When Pb3SnS4 [Amm2] (+1.6% (001) biaxial strain, out-of-plane dimension fixed) is calculated with r²SCAN+rVV10 (remark: without LO-TO splitting), the top optical phonon is 266 cm-1.

When ScTlS2 [R-3m] is calculated with hybrid DFT (HSE06), the mean electron mass is 0.67 m_e.

When ZrRu2N3 [P4/mmm] is calculated with DFT (LDA) (remark: doubtful: it includes the strain energy of another functional's geometry), the energy of formation is -0.39 eV/atom.

When NaLaHfO4 [P4/nmm] is calculated with MACE-MPA-0 (machine-learned potential), the volume is 15.1 Å³/atom.

We ran r²SCAN+D3(BJ)-ATM on BNbO4 [F-43m] and found that its volume is 18.2 Å³/atom. As measured, BNbO4 (I41/amd) has a volume of 8.81 Å³/atom (diffraction).

We ran M06-SX on K2NiF4-type Ca2SiO4 and found that its calculated band gap is 6.50 eV.

We ran DFT (r2SCAN) on RbMgZnBO3Br2 [R3] and found that its calculated band gap is 4.80 eV.

When Sn2Ge3 [R3m] is calculated with HSE12, the calculated band gap is 0.00 eV.

We ran DFT (r2SCAN) on In3AlN4 [R3m] and found that its lowest optical phonon at the zone centre (negative if imaginary) is 64.71 cm⁻¹.

When La2NiZnSi2 [Pmm2] is calculated with DFT (PBEsol) (remark: doubtful: it relaxed to a cell whose proportions differ from the given one's by over 8%), the phonon-limited resistivity at 300 K is 92.1 μΩ cm.

We ran rVV10 on CdGeI4 [P2/m] and found that its highest zone-centre vibration of the computed cell is 153.1 cm⁻¹ and its energy of mixing from GeI2 and CdI2 in the R-3m structure is 3.857 meV/atom.

We ran HISS on BaSrCa2Zn2Te6 [Amm2] and found that its volume is 32.9 Å³/atom.

We ran DFT (r2SCAN) on In6SbAs5 [Cm] and found that its density of states within about 0.4 eV of the Fermi level is 0.059 states/eV per atom.

When Co2Al3 [I4/mmm] is calculated with DFT (LDA), the density of states within about 0.2 eV of the Fermi level is 0.665 states/eV per atom, the spin polarisation near the Fermi level is -7.83 % and the largest spin moment on one atom is 0.305 μB.

When SnS2 [R-3m] is calculated with r²SCAN+rVV10, the lattice constant a is 3.661 Å, the lattice constant c is 18.07 Å, the density is 4.342 g/cm³, the mean distance to the nearest neighbour is 2.570 Å and the mean distance from S to its 3 nearest neighbours is 2.570 Å. In the lab, SnS2 (berndtite, P-3m1) shows a density of 4.5 g/cm³ (synthetic).

We ran GLLB-SC on BaSe [R3m] and found that its calculated band gap is 4.13 eV. When BaSe (NaCl type, Fm-3m) is measured, the band gap is 3.42 eV (single crystal, 2 K, indirect, X conduction band to Gamma valence band).

We ran rSCAN on SnZnS2 [R-3m] (remark: doubtful: it includes the strain energy of another functional's geometry) and found that its energy of formation is -0.48 eV/atom.

We ran DFT (PBEsol) on Mn2FeNi [Pmm2] (external pressure of 6 GPa) (remark: without LO-TO splitting) and found that its top optical phonon is 350 cm-1.

We ran vdW-DF-cx on Hf6CNO [P312] (-4.5% strain along [1-100], no Poisson relaxation) and found that its calculated band gap is 0.00 eV.

We ran DFT (r2SCAN) on Sc2GeO5 [Cmc2_1] (with the lattice vectors of Sc2SiO5) and found that its calculated smallest direct gap is 4.350 eV.

When Sr2Mg4BiSb3 [Amm2] is calculated with PET-OMAD-S (machine-learned potential), the energy of formation is -0.65 eV/atom.

We ran DFT (r2SCAN) on TaPt [P4/mmm] and found that its energy of formation is -0.66 eV/atom.

We ran SevenNet-0 (machine-learned potential) on LaPt3Zn2 [P6/mmm] and found that its lowest optical phonon at the zone centre (negative if imaginary) is -51.93 cm⁻¹.

When I [P2/c] (+1% (001) biaxial strain) is calculated with DFT (LDA), the energy relative to the unstrained cell is 0.273 meV/atom and the mean in-plane stress, positive in tension is 0.122 GPa.

We ran DFT (r2SCAN) on Ta2NbSi [Ama2] (-0.5% (010) biaxial strain) and found that its longest distance from Nb to its first shell of neighbours is 3.140 Å and its strain normal to the (010) plane is 0.483 %.

When AgPbTeF [P4/nmm] is calculated with evGW@r²SCAN, the calculated smallest direct gap is 1.790 eV.

When PbAlBHfSe6 [R3] is calculated with hybrid DFT (HSE06) (remark: doubtful: the cell and its end members may not have kept one structure), the energy of mixing from PbB2HfSe6 and PbAl2HfSe6 in the R-3 structure is 48.65 meV/atom.

We ran r²SCAN+D3(BJ) on InGaY2N4 [R3m] (+3.6% strain along [11-20], no Poisson relaxation) (remark: doubtful) and found that its mean electronic relative permittivity is 7.054 and its long-wavelength refractive index (mean over directions) is 2.656.

When MgCdSSe [Pmm2] is calculated with DFT (PBEsol), the lowest optical phonon at the zone centre (negative if imaginary) is 62.66 cm⁻¹, the mean lattice thermal conductivity at 300 K is 7.944 W/(m K) and the mean lattice thermal conductivity at 300 K with a single isotope of each element is 8.196 W/(m K).

When Pb2CdSnTe4 [P4mm] (-1.6% (110) biaxial strain) is calculated with r²SCAN+SOC, the volume is 31.7 Å³/atom.

We ran AM05 on Zn2SiO4 [I-42d] and found that its volume is 11.3 Å³/atom. Measurements on Zn2SiO4 (R-3) find a volume of 12.42 Å³/atom (diffraction).

We ran DFT (r2SCAN) on ZrGeO4 [Cmmm] (-1.5% uniaxial strain along [100]) and found that its lattice constant a is 6.431 Å, its lattice constant b is 6.676 Å, its lattice constant c is 3.091 Å, its density is 5.703 g/cm³, its mean distance to the nearest neighbour is 1.927 Å and its shortest distance from O to its first shell of neighbours is 1.855 Å.